Experimentally, Al2O3 (phase not stated) has a mean surface energy of 0.905 J/m² (polycrystal). With r²SCAN, we obtain for a (100)-oriented surface of alumina (Al₂O₃) (space group Pbcn) (d_slab = 7.1 Å) (remark: doubtful: it includes the strain energy of another functional's geometry) a surface energy γ of 1.45 J/m^2. Calculations on a substitutional mercury impurity at the lithium site (Hg_Li) in Na₂Li₂Ba₃SrH₁₂ (space group P4̄m2) (on 1 of 4 sublattice sites) with GGA-PBE (remark: doubtful) yield a net spin magnetization integrated over the cell of 0.268 μ_B and a maximum spin magnetic moment on a single atom of 0.014 μ_B. Calculations on a neutral Zr vacancy (4-fold site) in Zr3GeO8 (space group I-42m) (24-atom cell) with GGA-PBEsol yield a computed maximum bandgap in the neighbourhood of the Fermi energy of 3.728 eV and a computed HOMO-LUMO gap of 0.000 eV. Calculations on the (010) Na₂Bi₂S₃Te surface (space group Cm) (d_slab = 10.4 Å) with GGA-PBE yield an electron affinity (EA) of 3.78 eV. Calculations on Cd substituting for In (next to 4 As) in In2GaPAs2 (space group Imm2) (1 in 10) with r²SCAN (remark: doubtful) yield a net spin magnetization integrated over the cell of 0.249 μ_B and a maximum spin magnetic moment on a single atom of 0.022 μ_B. Calculations on a sheet of WS2 (space group P63/mmc) (1 layer) with GGA-PBE yield a harmonic average of the effective mass of holes over crystal directions of 0.418 m₀. Calculations on a neutral Ge vacancy (site 7 of 7) in Sn2SiGe7 (space group Cm) (30-atom cell) with LDA yield an average DOS within approximately ±0.4 eV of the Fermi level of 0.240 states/eV per atom. Calculations on a 2D sheet of 2H-tin disulfide (5 monolayers) with r2SCAN+D3(BJ)-ATM yield a cleavage energy of 0.24 J/m^2. With r²SCAN, we obtain for a (110)-oriented surface of nantokite (copper(I) chloride) (d_slab = 5.6 Å) an average nearest-neighbor distance of 2.252 angstrom, a geometric slab thickness excluding atomic radii of 4.300 angstrom and a minimum distance between any two atoms of 2.225 angstrom. Calculations on the (112̄0) ordered AlP₀.₆Sb₀.₄ surface (space group R3m) (d_slab = 4.1 Å) with optB88-vdW (remark: doubtful: it includes the strain energy of another functional's geometry) yield a surface energy γ of 0.68 J/m^2. Calculations on Sr₂HfZrO₆ (space group P4/mbm) with GGA-PBEsol yield a computed bandgap energy of 3.85 eV. With GGA-PBEsol, we obtain for the neutral hydrogen interstitial (Hᵢ) in cesium selenide (Cs₂Se) (space group Pnma) (24-site supercell) a maximum atomic displacement in the host lattice of 0.104 angstrom. As measured, GaAs (phase not stated) has an ionisation energy of 5.47 eV (photothreshold). With PBE0@PBE, we obtain for the (101̄0) wurtzite gallium arsenide surface (space group P6₃mc) (d_slab = 6.9 Å) an ionization energy of 5.67 eV. Calculations on a substitutional zinc impurity at the aluminum site (Zn_Al) (site 1 of 2) in ScInAl₂O₆ (space group R3) (on 1 of 8 sublattice sites) with GGA-PBEsol yield a net spin magnetization integrated over the cell of 1 μ_B and a maximum spin magnetic moment on a single atom of 0.110 μ_B. With GGA-PBE, we obtain for the (112̄0) NiAs-type nickel(II) telluride surface (space group P6₃/mmc) (d_slab = 9.9 Å) a vacuum work function of 4.56 eV. With GGA-PBEsol, we obtain for a neutral P vacancy (site 3 of 7) in GaAl6P7 (space group Cm) (42-atom cell) (remark: doubtful: the moment doesn't fit the electron count, so bands are partly filled on this k-mesh) a net spin magnetization integrated over the cell of 0.868 μ_B and a maximum spin magnetic moment on a single atom of 0.061 μ_B. With GGA-PBEsol, we obtain for a neutral aluminum vacancy (V_Al) (next to 8 Al and 4 Cu) in Al₂Cu (space group Cmcm) (36-site supercell) an average nearest-neighbor outward relaxation at the defect site of -0.059 angstrom and a maximum atomic displacement in the host lattice of 0.204 angstrom. Calculations on the (001) ε-dititanium nitride surface (d_slab = 4.5 Å) with revPBE yield an average DOS within approximately ±0.2 eV of the Fermi level of 1.066 states/eV per atom. Calculations on the (11-20) surface of HgAs2O6 (space group P-31m) (7.4 Å film) with GGA-PBE yield an ionization energy of 7.14 eV. Calculations on a substitutional potassium impurity at the cesium site (K_Cs) in CsMn₂P₂ (space group I4/mmm) (on 1 of 5 sublattice sites) with GGA-PBEsol yield an average DOS within approximately ±0.4 eV of the Fermi level of 0.675 states/eV per atom, a spin polarization ratio near the Fermi energy of -59.34 %, a net spin magnetization integrated over the cell of 17.56 μ_B and a maximum spin magnetic moment on a single atom of 1.668 μ_B. With GGA-PBE, we obtain for the (0001) LiMg₂ surface (space group P6₃/mmc) (d_slab = 15.1 Å) (remark: doubtful) an average DOS within approximately ±0.2 eV of the Fermi level of 0.494 states/eV per atom. With LDA, we obtain for neutral zinc on the titanium site (Zn_Ti) in Zn₂Ti₃O₈ (space group R3̄m) (26-atom simulation cell, with respect to the elemental phases) (remark: doubtful: it includes the strain energy of another functional's geometry) an E_f of 8.46 eV. Experimentally, MgWO4 (P2/c) has a volume of 10.98 Å³/atom (diffraction). With GGA-PBE, we obtain for wolframite-type magnesium tungstate (space group P2/c) a V/N of 11.3 Å3/atom. Calculations on neutral molybdenum on the tungsten site (Mo_W) in ordered Mo₀.₈₇₅W₀.₁₂₅ (space group Im3̄m) (32-site supercell) with rSCAN yield an average DOS within approximately ±0.4 eV of the Fermi level of 0.600 states/eV per atom.